Simulation summary

Q: What does PBEsol give for TiMoN₂ (space group R3m)?
A: The volume is 11.8 Å3/atom.

Q: What does PBE give for DyNi2Al3 (space group P6/mmm)?
A: The volume is 15.9 Å3/atom.

Q: What does PBEsol give for ordered Ta₀.₂Nb₀.₈N (space group C2/m)?
A: The volume is 10.5 Å3/atom.

Task: estimate the PBE+U result for V₂Ti₇Na₂O₁₉ (space group C2/m).
Answer: volume 11.9 Å3/atom

In experiments on unstrained SrRuO3 (Pnma), the volume is 12.08 Å³/atom (diffraction).
Q: What does PBEsol give for tetragonal perovskite SRO (space group I4/mcm) (-1% biaxial strain in the (001) plane)?
A: The volume is 11.8 Å3/atom.

Experimentally, SiO2 (C2221) has a volume of 15.08 Å³/atom (diffraction).
Task: estimate the rigid-ion Morse (force field) result for orthorhombic tridymite (silica) (space group C222₁).
Answer: volume 15.2 Å3/atom

Q: What does PBEsol give for NiCo₂Fe₂ (space group R3m)?
A: The volume is 10.7 Å3/atom.

Q: What does PBE+D3(BJ) give for CdSiNSb (space group P3m1) (at 1.5 GPa)?
A: The volume is 20.4 Å3/atom.